First-principles data

DFT (PBEsol) gives Ti3N2O3 (Cmcm, orthorhombic) a lattice constant a of 3.808 Å, a lattice constant b of 9.700 Å and a lattice constant c of 9.784 Å.

DFT (PBEsol) predicts that indium at the palladium position (In_Pd) in PdAu (R-3m, rhombohedral) (under +0.8% of biaxial strain in the (0001) plane ({111} on the underlying cubic axes), 1 in 16) has a lattice constant a of 2.840 Å, a lattice constant c of 13.67 Å, a mean distance from the doped site to its 12 nearest neighbours of 2.843 Å and a change in volume per atom of 0.478 %.

DFT (PBE) gives Sn substituting for As (site 2 of 2) in TiP-type ZrAs (P63/mmc) (1 in 16) a lattice constant a of 3.850 Å, a lattice constant c of 13.01 Å, a mean distance from the doped site to its 6 nearest neighbours of 2.919 Å and a change in volume per atom of 1.242 %.

As measured, LaTeCl (Pnma) has a = 7.952, b = 4.508, c = 9.404 Å (X-ray diffraction, on the paper's own axes). r2SCAN meta-GGA predicts that LaTeCl (Pnma, orthorhombic) has a lattice constant a of 8.000 Å, a lattice constant b of 4.540 Å and a lattice constant c of 9.466 Å.

r²SCAN+rVV10 predicts that tantalum at the tungsten position (Ta_W) (next to 4 Se, 2 Te and 2 W) in W3MoSe4Te4 (Pm, monoclinic) (1 in 6) has a lattice constant a of 6.137 Å, a lattice constant b of 3.406 Å, a lattice constant c of 14.06 Å, a mean distance from the doped site to its 8 nearest neighbours of 2.715 Å and a change in volume per atom of -0.694 %.

DFT (PBEsol) gives antimony at the silicon position (Sb_Si) (site 3 of 3) in GeSi5 (I-4m2, tetragonal) (1 in 25) a lattice constant a of 3.891 Å, a lattice constant c of 16.54 Å, a mean distance from the doped site to its 4 nearest neighbours of 2.595 Å and a change in volume per atom of 1.527 %.

r2SCAN meta-GGA predicts that oxygen at the carbon position (O_C) (site 2 of 6) in SiC (Pm, monoclinic) (1 in 12) has a lattice constant a of 5.605 Å, a lattice constant b of 3.142 Å, a lattice constant c of 7.727 Å, a mean distance from the doped site to its 4 nearest neighbours of 2.218 Å and a change in volume per atom of 4.080 %.

Measurements on SrTe (Fm-3m) find a = 6.65 Å (rock salt) and a density of 4.83 g/cm³ (rock-salt). DFT (PBEsol) predicts that B1 SrTe has a lattice constant a of 6.607 Å, a density of 4.957 g/cm³, a mean distance to the nearest neighbour of 3.303 Å and a mean distance from Te to its 6 nearest neighbours of 3.303 Å.

DFT (PBEsol) predicts that a two-dimensional (2D) nanosheet of As2S3 has a lattice constant a of 4.119 Å, a lattice constant b of 11.39 Å and a height between the outermost atoms of 2.683 Å.

DFT (PBE) gives antimony at the niobium position (Sb_Nb) in Hf2NbN3 (P-3m1, trigonal) (1 in 4) a lattice constant a of 3.217 Å, a lattice constant c of 7.849 Å, a mean distance from the doped site to its 6 nearest neighbours of 2.312 Å and a change in volume per atom of 3.060 %.

r2SCAN meta-GGA predicts that CdZnTe2 (Cm, monoclinic) has a lattice constant a of 14.82 Å, a lattice constant b of 4.462 Å, a lattice constant c of 7.791 Å, a density of 5.663 g/cm³, a mean distance to the nearest neighbour of 2.696 Å and a β of the conventional cell of 99.76 °.

DFT (PBEsol) predicts that Si3Ge5 (P-43m, cubic) has a lattice constant a of 5.588 Å.

PBE+D3(BJ) gives Si substituting for Ga (site 2 of 3) in InGa3Se4 (P3m1) (1 in 12) a lattice constant a of 3.845 Å, a lattice constant c of 15.92 Å, a mean distance from the doped site to its 4 nearest neighbours of 2.398 Å and a change in volume per atom of -0.509 %.

DFT (PBE) predicts that cadmium at the gallium position (Cd_Ga) in InGaPSb (R3m, rhombohedral) (1 in 7) has a lattice constant a of 4.265 Å, a lattice constant c of 21.67 Å, a mean distance from the doped site to its 4 nearest neighbours of 2.721 Å and a change in volume per atom of 0.132 %.

In the lab, LaIrSi3 (I4mm) shows a = 4.278, c = 9.831 Å (BaNiSn3 type, powder x-ray diffraction). DFT (PBE) gives LaIrSi3 (I4mm, tetragonal) a lattice constant a of 4.298 Å, a lattice constant c of 9.894 Å, a density of 7.547 g/cm³, a mean distance to the nearest neighbour of 2.549 Å and a shortest distance between two atoms of 2.393 Å.

DFT (PBEsol) predicts that titanium at the niobium position (Ti_Nb) in NbCo2 (Fd-3m, cubic) (1 in 8) has a lattice constant a of 6.626 Å, a mean distance from the doped site to its 16 nearest neighbours of 2.766 Å and a change in volume per atom of -0.518 %.

DFT (PBE) gives silver at the cobalt position (Ag_Co) in C1b MnCoSb (1 in 8) a lattice constant a of 5.893 Å, a mean distance from the doped site to its 8 nearest neighbours of 2.694 Å and a change in volume per atom of 3.850 %.

DFT (PBEsol) predicts that cobalt at the palladium position (Co_Pd) in PdSe2 (Pa-3, cubic) (1 in 8) has a lattice constant a of 6.097 Å, a mean distance from the doped site to its 6 nearest neighbours of 2.388 Å and a change in volume per atom of -2.660 %.

r2SCAN meta-GGA predicts that SnSi3O8 (C2/m, monoclinic) has a lattice constant a of 8.559 Å, a lattice constant b of 5.666 Å, a lattice constant c of 4.346 Å, a density of 5.217 g/cm³, a mean distance to the nearest neighbour of 1.804 Å and a mean distance from Sn to its 6 nearest neighbours of 2.012 Å.

DFT-LDA predicts that calcium at the barium position (Ca_Ba) in cubic BaZrO3 (Pm-3m, cubic) (1 in 7) has a lattice constant a of 4.152 Å and a change in volume per atom of -0.666 %.

In the lab, Na3Sb (P63/mmc) shows a = 5.366 Å (Na3As type). DFT (PBEsol) predicts that hexagonal Na3Sb (P63/mmc) has a lattice constant a of 5.308 Å and a lattice constant c of 9.437 Å.

DFT (PBE) gives PtPdSi2 (Pmc21) (under -2% of biaxial strain in the (001) plane (on the ordered crystal's own axes)) a lattice constant a of 3.487 Å, a lattice constant b of 5.977 Å and a lattice constant c of 5.736 Å.

r2SCAN meta-GGA gives PaSO (F-43m) a lattice constant a of 6.028 Å.

When Bi4Se3 (R-3m) is measured, a = 4.27, c = 39.9 Å (single crystal). PBE+D3(BJ) predicts that laitakarite (Bi4Se3) has a lattice constant a of 4.276 Å and a lattice constant c of 39.52 Å.

DFT (PBE) predicts that tantalum at the zirconium position (Ta_Zr) (site 3 of 4) in HfZrN2 (P3m1, trigonal) (8.33% Ta) has a lattice constant a of 3.162 Å, a lattice constant c of 21.87 Å, a mean distance from the doped site to its 6 nearest neighbours of 2.239 Å and a change in volume per atom of -0.580 %.

PBE+D3(BJ) predicts that antimony at the selenium position (Sb_Se) (site 3 of 3) in Pt2SSe3 (P3m1, trigonal) (16.7% Sb) has a lattice constant a of 3.753 Å, a lattice constant c of 9.531 Å, a mean distance from the doped site to its 3 nearest neighbours of 2.618 Å and a change in volume per atom of 1.403 %.

DFT (PBEsol) gives ScInAlN3 (P3m1, trigonal) (under -1.5% of biaxial strain in the (0001) plane) a lattice constant a of 3.075 Å and a lattice constant c of 7.652 Å.

r2SCAN meta-GGA predicts that Al4PAs3 (Cm, monoclinic) has a lattice constant a of 14.75 Å, a lattice constant b of 3.969 Å, a lattice constant c of 6.872 Å, a density of 3.393 g/cm³, a mean distance to the nearest neighbour of 2.416 Å and a β of the conventional cell of 117.8 °.

Experiment gives PbWO4 (I41/a) a = 5.468, c = 12.064 Å (powder X-ray diffraction) and a density of 8.24 g/cm³ (stolzite, tetragonal, 298 K). DFT (PBE) gives stolzite (PbWO4) a lattice constant a of 5.545 Å, a lattice constant c of 12.24 Å, a density of 8.029 g/cm³, a mean distance to the nearest neighbour of 1.949 Å and a shortest distance between two atoms of 1.808 Å.

rev-vdW-DF2 predicts that GeBi2Se2Te2 (R3m, rhombohedral) has a lattice constant a of 4.234 Å, a lattice constant c of 40.39 Å, a density of 7.180 g/cm³, a mean distance to the nearest neighbour of 2.949 Å and a mean spacing of the layers of 13.46 Å.

DFT (PBE) predicts that WMoSi4 (Cmme) has a lattice constant a of 4.563 Å, a lattice constant b of 7.877 Å, a lattice constant c of 9.124 Å, a density of 7.942 g/cm³, a mean distance to the nearest neighbour of 2.609 Å and a shortest distance between two atoms of 2.600 Å.

DFT-LDA gives Mn substituting for Zn in MgZnO2 (P-4m2) (1 in 8) a lattice constant a of 3.219 Å, a lattice constant c of 4.443 Å, a mean distance from the doped site to its 4 nearest neighbours of 1.994 Å and a change in volume per atom of 0.477 %.